First-principles data

Within DFT-PBEsol, tetragonal AlBN2 (space group P-4m2) is found to have a volume of 8.0 Å³/atom.
Within SevenNet-l3i5 (machine-learned potential), orthorhombic FeN2 (space group Pnnm) (remark: without LO-TO splitting) is found to have a top optical phonon of 1298 cm-1.
trigonal PtPd2 (space group P-3m1) (+1% biaxial strain in the (0001) plane) was studied in HSE12s (remark: without LO-TO splitting), where its top optical phonon equals 197 cm-1.
rhombohedral CsLaSSe (space group R3m) was studied in PET-OMat-S (machine-learned potential) (remark: without LO-TO splitting), where its top optical phonon equals 206 cm-1.
orthorhombic ZrGa2 (space group Cmcm) was studied in DFT (r2SCAN), where its volume equals 18.3 Å³/atom. Measurements on ZrGa2 (Cmmm) find a volume of 17.69 Å³/atom (diffraction).
Sn6SiC (space group P3m1) was studied in DFT (LDA), where its volume equals 26.5 Å³/atom.
orthorhombic La6ZnCd3 (space group Amm2) was studied in DFT (r2SCAN), where its volume equals 30.8 Å³/atom.
Within DFT (r2SCAN), monoclinic Pt2Ge2TeS (space group P2_1) (remark: without LO-TO splitting) is found to have a top optical phonon of 302 cm-1.